Zr2CN (P4/mmm), uniaxial strain ∥ [100]: +2.25%
functional: PET-MAD-S 1.6 (machine-learned potential)
remark: without LO-TO splitting
highest phonon wavenumber at q = 0 (without LO–TO splitting): 486 cm⁻¹

MoSSe, sheet
functional: SevenNet-0 (machine-learned potential)
remark: without LO-TO splitting
highest phonon wavenumber at q = 0 (without LO–TO splitting): 422 cm⁻¹

antifluorite Li2Te (Fm-3m)
functional: DFT-PBE
remark: without LO-TO splitting
highest phonon wavenumber at q = 0 (without LO–TO splitting): 295 cm⁻¹

trigonal Te
functional: WC
remark: without LO-TO splitting
highest phonon wavenumber at q = 0 (without LO–TO splitting): 122 cm⁻¹
expt.: highest zone-centre phonon = 141.1 cm⁻¹ (hexagonal (trigonal) tellurium, Raman)

Al2CuPt2 (P3m1)
functional: EAM (force field)
remark: without LO-TO splitting
highest phonon wavenumber at q = 0 (without LO–TO splitting): 326 cm⁻¹

1T-PtS2 (P-3m1), same cell size and shape as PtSe2
functional: PBE+D3(BJ)
remark: without LO-TO splitting
highest phonon wavenumber at q = 0 (without LO–TO splitting): 303 cm⁻¹
expt.: PtS2 (P-3m1): highest zone-centre phonon = 343 cm⁻¹ (film, Raman)

LaLiGeP2 (Pmmm)
functional: PET-OMAD-S (machine-learned potential)
remark: without LO-TO splitting
highest phonon wavenumber at q = 0 (without LO–TO splitting): 350 cm⁻¹

AuSbF4 (Cmmm)
functional: PET-MAD-S 1.6+D3(BJ) (machine-learned potential)
remark: without LO-TO splitting
highest phonon wavenumber at q = 0 (without LO–TO splitting): 430 cm⁻¹

VSi (Cmmm)
functional: DFT-PBEsol
remark: without LO-TO splitting
highest phonon wavenumber at q = 0 (without LO–TO splitting): 430 cm⁻¹

ordered AlP0.75As0.25 (Amm2)
functional: r²SCAN+D4
remark: without LO-TO splitting
highest phonon wavenumber at q = 0 (without LO–TO splitting): 435 cm⁻¹

trirutile-type TiLi2F6, -4.5% biaxial strain parallel to (001)
functional: PET-MAD-S 1.6 (machine-learned potential)
remark: without LO-TO splitting
highest phonon wavenumber at q = 0 (without LO–TO splitting): 713 cm⁻¹

Al2Zr5C3 (R-3m)
functional: PET-OMat-S (machine-learned potential)
remark: without LO-TO splitting
highest phonon wavenumber at q = 0 (without LO–TO splitting): 590 cm⁻¹

Zn6WHf (P4/mmm)
functional: PET-OMat-S (machine-learned potential)
remark: without LO-TO splitting
highest phonon wavenumber at q = 0 (without LO–TO splitting): 206 cm⁻¹

Re2AuKO8 (I-4)
functional: SevenNet-l3i5 (machine-learned potential)
remark: without LO-TO splitting
highest phonon wavenumber at q = 0 (without LO–TO splitting): 946 cm⁻¹

HgCdSSe (P3m1)
functional: Stillinger-Weber (force field)
remark: without LO-TO splitting
highest phonon wavenumber at q = 0 (without LO–TO splitting): 357 cm⁻¹

TaVN2 (Pmm2)
functional: DFT-PBE
remark: without LO-TO splitting
highest phonon wavenumber at q = 0 (without LO–TO splitting): 628 cm⁻¹

SnWO5 (I4mm)
functional: DFT-PBEsol
remark: without LO-TO splitting
highest phonon wavenumber at q = 0 (without LO–TO splitting): 1017 cm⁻¹

SnPN3 (Amm2)
functional: PBE+D3(BJ)
remark: without LO-TO splitting
highest phonon wavenumber at q = 0 (without LO–TO splitting): 1067 cm⁻¹

CdHgPCl (Pmm2), -1.2% biaxial strain in the (010) plane
functional: MACE-MPA-0 (machine-learned potential)
remark: without LO-TO splitting
highest phonon wavenumber at q = 0 (without LO–TO splitting): 363 cm⁻¹

3R-CuScO2, under uniaxial strain of +2.4% in the [0001] direction, other dimensions fixed
functional: DFT-PBEsol
remark: without LO-TO splitting
highest phonon wavenumber at q = 0 (without LO–TO splitting): 651 cm⁻¹

SnGe2SiO8 (Cmm2)
functional: rigid-ion Morse (force field)
remark: without LO-TO splitting
highest phonon wavenumber at q = 0 (without LO–TO splitting): 965 cm⁻¹

ordered Hf0.25Zr0.75N (Pm-3m)
functional: DFT-PBEsol
remark: without LO-TO splitting
highest phonon wavenumber at q = 0 (without LO–TO splitting): 509 cm⁻¹

W4AlS8 (F-43m)
functional: PET-OMat-S (machine-learned potential)
remark: without LO-TO splitting
highest phonon wavenumber at q = 0 (without LO–TO splitting): 431 cm⁻¹

ordered Ge0.25Si0.75O2 (Immm)
functional: PET-OMat-S (machine-learned potential)
remark: without LO-TO splitting
highest phonon wavenumber at q = 0 (without LO–TO splitting): 877 cm⁻¹